formula, space group, case, theory, remark, result, expt.
trigonal ClFeNaO6, No. 149, -, HSE06, -, lowest optical phonon frequency at Γ (imaginary shown as negative) 147.0 cm-1, -
Cd4HgS4Te, Imm2, -, HSE06, -, lowest optical phonon frequency at Γ (imaginary shown as negative) 29.93 cm-1, -
CaNiCu2, R3m, -, PBEsol, -, lowest optical phonon frequency at Γ (imaginary shown as negative) 91.55 cm-1, -
orthorhombic K2Na2Te4Ti, No. 21, -2% isotropic strain within the (100) plane, PBEsol, -, lowest optical phonon frequency at Γ (imaginary shown as negative) -28.25 cm-1, -
CuBiS2, Pnma, -0.8% uniaxial strain along [001], r2SCAN, -, lowest optical phonon frequency at Γ (imaginary shown as negative) 26.52 cm-1; isotropic average of the lattice thermal conductivity tensor at 300 K 2.817 W/mK; Tr(κ_L)/3 at 300 K with zero isotopic mass variance 2.820 W/mK, unstrained CuBiS2 (Pnma): thermal conductivity 0.5 W/(m K) (300 K)
ZrSSe, P21/m, "+1.5% biaxial strain in the (100) plane, other dimensions held", rVV10, -, lowest optical phonon frequency at Γ (imaginary shown as negative) 58.86 cm-1, -
monoclinic MoSe4W, No. 8, at 6 GPa, optB88-vdW, -, lowest optical phonon frequency at Γ (imaginary shown as negative) 101.1 cm-1, -
tetragonal AsBa2F2SbZn2, No. 99, "[100] axis strained by -1.5%, remaining dimensions unchanged", GAM, "doubtful: the k-mesh, or the interpolation on it, may be too coarse", lowest optical phonon frequency at Γ (imaginary shown as negative) -33.34 cm-1, -
orthorhombic AgLuSe3Sr, No. 63, -, SevenNet-0 (machine-learned potential), -, lowest optical phonon frequency at Γ (imaginary shown as negative) 27.66 cm-1, -
TiTe2, R3m, -, HSE06+D3(BJ), -, lowest optical phonon frequency at Γ (imaginary shown as negative) 89.38 cm-1, -
Sc2HfInC, P4/mmm, +1.5% uniaxial strain along [110], HSE06, -, lowest optical phonon frequency at Γ (imaginary shown as negative) 119.0 cm-1, -
triclinic CsLi2N, No. 1, -, PBEsol, -, lowest optical phonon frequency at Γ (imaginary shown as negative) 66.40 cm-1, -
monoclinic PtS4Se2Ta2, No. 12, -, rVV10, -, lowest optical phonon frequency at Γ (imaginary shown as negative) 53.94 cm-1, -
TiSnTe4, P3m1, -1.5% biaxial strain in the (0001) plane, r2SCAN+rVV10, -, lowest optical phonon frequency at Γ (imaginary shown as negative) 16.05 cm-1, -
rhombohedral C2CdNiO6, No. 148, +1% isotropic strain within the (0001) plane, HSE06, -, lowest optical phonon frequency at Γ (imaginary shown as negative) 136.9 cm-1, -
rhombohedral Co2NiSn4, No. 166, -, HSE06, -, lowest optical phonon frequency at Γ (imaginary shown as negative) 94.91 cm-1, -